Simulation summary

formula & space group & case & functional & remark & result & experiment \\
\hline
BaCO$_3$ & R3m, rhombohedral & +3% [0001] uniaxial strain & PBE+D3(BJ) & doubtful & hole eff. mass (directional harmonic avg.) 2.519 mₑ & - \\
Mg$_4$H$_3$F$_5$ & Imm2, orthorhombic & - & GGA-PBEsol & - & hole eff. mass (directional harmonic avg.) 1.473 mₑ; G$_H$ 42.68 GPa; polycrystalline Young's modulus (Hill) 108.2 GPa; maximum zone-centre phonon frequency ω$_{max}$ of the modelled cell 1408 cm-1; mixing energy relative to MgF$_2$ and MgH$_2$ in the P42/mnm structure 20.42 meV atom⁻¹; Poisson's ratio (Voigt–Reuss–Hill average) 0.268 & - \\
InGaAlP$_3$ & P3m1, trigonal & - & r²SCAN & - & hole eff. mass (directional harmonic avg.) 0.275 mₑ & - \\
Cs$_2$GeCl$_6$ & Fm$\bar{3}$m, cubic & - & LDA & doubtful & hole eff. mass (directional harmonic avg.) 1.809 mₑ & - \\
antifluorite Rb$_2$Te & - & - & PBEsol+D3 & doubtful & hole eff. mass (directional harmonic avg.) 2.086 mₑ & - \\
zinc-blende InP & F-43m & - & GGA-PBEsol & - & hole eff. mass (directional harmonic avg.) 0.111 mₑ; G$_H$ 32.28 GPa; polycrystalline Young's modulus (Hill) 83.42 GPa; C$_{11}$ 94.73 GPa; C$_{12}$ 53.03 GPa & hole mass = 0.4 m_e (averaged), shear modulus = 36.5 GPa (zincblende, isotropic polycrystal average), Young's modulus = 89 GPa, C11 = 101.1 GPa, C12 = 58 GPa (zincblende) \\
3C-SiC & - & +0.8% [110] uniaxial strain & GGA-PBEsol & - & hole eff. mass (directional harmonic avg.) 0.488 mₑ; energy difference ΔE with respect to the unstrained lattice 0.774 meV atom⁻¹; uniaxial stress (tension positive) 3.560 GPa & unstrained SiC (3C, F-43m): hole mass = 0.45 m_e \\
Li2CN2 & I4/mmm & +3% biaxial strain in the (001) plane, other dimensions held & GGA-PBEsol & - & hole eff. mass (directional harmonic avg.) 1.162 mₑ; energy difference ΔE with respect to the unstrained lattice 5.293 meV atom⁻¹; avg. in-plane stress (+ = tension) 2.507 GPa & - \\
ScAlN$_2$ & P4/mmm, tetragonal & -1% [110] uniaxial strain & LDA & - & hole eff. mass (directional harmonic avg.) 0.257 mₑ & - \\
rocksalt SrS & - & - & LDA & - & hole eff. mass (directional harmonic avg.) 0.491 mₑ & - \\
beta-cristobalite SiO$_2$ & I$\bar{4}$2d, tetragonal & ε$_{biax}$ = +1% in the (001) plane & rSCAN & - & hole eff. mass (directional harmonic avg.) 2.997 mₑ; energy difference ΔE with respect to the unstrained lattice -0.239 meV atom⁻¹; avg. in-plane stress (+ = tension) 0.390 GPa & - \\
AlBN$_2$ & P3m1, trigonal & -0.75% [1$\bar{1}$00] uniaxial strain & r²SCAN & - & hole eff. mass (directional harmonic avg.) 0.807 mₑ & - \\
BN & F-43m & -2% biaxial strain in the (001) plane & LDA & - & hole eff. mass (directional harmonic avg.) 0.507 mₑ & - \\
KO$_3$Br & R3m, rhombohedral & - & GGA-PBE & - & hole eff. mass (directional harmonic avg.) 2.027 mₑ & - \\
LiBaAs & P$\bar{6}$m2, hexagonal & pressurized to 1 GPa & r²SCAN & - & hole eff. mass (directional harmonic avg.) 0.232 mₑ & - \\
cubic CdTe & - & -1.5% [001] uniaxial strain & PBEsol+D3(BJ) & - & hole eff. mass (directional harmonic avg.) 0.137 mₑ & unstrained CdTe (F-43m): hole mass = 0.63 m_e \\
Zn$_2$STe & R3m, rhombohedral & -0.5% [0001] uniaxial strain & LDA & - & hole eff. mass (directional harmonic avg.) 0.195 mₑ; energy difference ΔE with respect to the unstrained lattice 0.176 meV atom⁻¹; uniaxial stress (tension positive) -0.488 GPa & - \\
NaCl-type BaS & - & ε$_{biax}$ = +1.5% in the (111) plane & GGA-PBEsol & - & hole eff. mass (directional harmonic avg.) 0.568 mₑ; G$_H$ 25.33 GPa; polycrystalline Young's modulus (Hill) 63.62 GPa; energy difference ΔE with respect to the unstrained lattice 3.005 meV atom⁻¹; avg. in-plane stress (+ = tension) 1.040 GPa & - \\
ZB GaAs & - & +1.5% [001] uniaxial strain & GLLB-SC & - & hole eff. mass (directional harmonic avg.) 0.088 mₑ & unstrained GaAs (F-43m): hole mass = 0.5 m_e (298 K) \\
2H-AlP & - & - & LAK & - & hole eff. mass (directional harmonic avg.) 0.478 mₑ & - \\
hexagonal La$_2$O$_2$S & P$\bar{3}$m1, trigonal & ε$_{biax}$ = +4.5% in the (0001) plane & LDA & doubtful & hole eff. mass (directional harmonic avg.) 1.706 mₑ & - \\
MgCN$_2$ & R$\bar{3}$m, rhombohedral & biaxially strained by +2.4% in the (0001) plane, cell otherwise fixed & r²SCAN & - & hole eff. mass (directional harmonic avg.) 1.214 mₑ; energy difference ΔE with respect to the unstrained lattice 6.962 meV atom⁻¹; avg. in-plane stress (+ = tension) 4.462 GPa & - \\
half-Heusler TiNiGe & - & pressurized to 3 GPa & AM05 & - & hole eff. mass (directional harmonic avg.) 0.883 mₑ & - \\
hexagonal Na$_3$Sb & - & - & GGA-PBEsol & - & hole eff. mass (directional harmonic avg.) 0.180 mₑ & - \\